Computed values

Compound & Symmetry & Case & Functional & Remark & Average volume per atom [Å³/atom] & measured \\
\hline
Co2NiGe3 & P4/mmm & - & PET-OMat-S (machine-learned potential) & - & 12.7 & - \\
bismuth ferrite (BiFeO$_{3}$) & P4mm & under uniaxial strain of -1.2% in the [110] direction & r2SCAN+rVV10 & - & 12.9 & unstrained BiFeO3 (R3c): volume = 12.47 Å³/atom (295 K, diffraction) \\
Cd6 S2 Se1 Te3 & Cm & -1% equibiaxial strain in (001) & MS2 & - & 30.0 & - \\
Mo1 Nb1 Te6 W1 & P3m1 & - & rev-vdW-DF2 & - & 26.8 & - \\
Br6 Ca1 K2 Pb1 & Fm-3m & - & r2SCAN & - & 39.0 & - \\
Co2 Cu1 V1 Zr2 & C2/m & - & r2SCAN+rVV10 & - & 14.3 & - \\
Mo1 O6 Y3 & R-3 & +1% equibiaxial strain in (10-10) & PBEsol & doubtful: a missing or small moment may come from starting with too little spin, or none & 13.0 & - \\
Cu2 Ga1 La1 & R-3m & - & r2SCAN & - & 19.5 & - \\
Ag1 Au6 Nb1 & C2/m & - & SevenNet-l3i5 (machine-learned potential) & - & 18.0 & - \\
TiNb4 & Fmmm & - & PBEsol & - & 17.3 & - \\
Cu1 Pt6 Sb1 & P4/mmm & P4/mmm configuration, 67% heteroatomic pairs & PBEsol & - & 15.2 & - \\
V2B & I4/mcm & at 10 GPa & PBEsol & - & 9.9 & - \\
N1 Nb1 Ti1 & P4/nmm & - & r2SCAN & - & 12.8 & - \\
Zr2Pt7 & C2/m & - & EAM (force field) & - & 17.4 & - \\
Co2 Si2 Y1 & I4/mmm & 20 GPa & PBEsol & - & 12.9 & - \\
Ag1 Cu1 & P2$_{1}$/m & - & r2SCAN & - & 14.4 & - \\
Ag1 Bi1 Ni3 Sb2 & Cm & - & r2SCAN & - & 18.2 & - \\
Ag1 Li1 P2 Sr2 & Pmm2 & - & PBEsol & - & 22.3 & - \\
Al8 Co1 Mo2 Pt1 & R3 & -1.5% equibiaxial strain in (10-10) & EAM (force field) & - & 15.7 & - \\
Bi1 La6 Se8 & Fm-3m & - & MS-PBEl & - & 30.1 & - \\
As4 Ir3 La2 Mn1 & P-4m2 & - & PBEsol & - & 18.4 & - \\
octachloronaphthalene (C$_{10}$Cl$_{8}$) & P2$_{1}$/c & - & r2SCAN+D3(BJ) & - & 18.1 & volume = 17.53 Å³/atom (100 K, diffraction) \\
nickel monosilicide (NiSi) & C2 & - & SevenNet-l3i5 (machine-learned potential) & - & 11.3 & NiSi (Pnma): volume = 12.09 Å³/atom (diffraction) \\
Ag1 Ba4 Ni1 O8 & Cmmm & under uniaxial strain of -2% in the [100] direction & PBEsol & - & 14.8 & - \\
rock salt tin selenide & - & 2 GPa & WC & - & 25.5 & SnSe (Fm-3m) at ambient pressure: volume = 27.27 Å³/atom (diffraction) \\
TiFeCo4 & F-43m & - & PBEsol & doubtful & 11.5 & - \\
GaIn3N3As & P3m1 & - & SCAN+rVV10 & - & 16.9 & - \\
As1 Ga8 N4 P2 Sb1 & Cm & - & r2SCAN & - & 16.7 & - \\
Ag1 Sr5 & P4/mmm & - & PET-MAD-S 1.6 (machine-learned potential) & - & 46.4 & - \\
cubic GeTe & Fm-3m & at 2 GPa & WC & - & 25.1 & GeTe (Fm-3m) at ambient pressure: volume = 27.27 Å³/atom (diffraction) \\
3C-SiC & F-43m & - & MEAM (force field) & - & 10.4 & volume = 10.35 Å³/atom (diffraction) \\
Cs2NaLaF6 & I4/m & - & PBEsol & - & 19.6 & - \\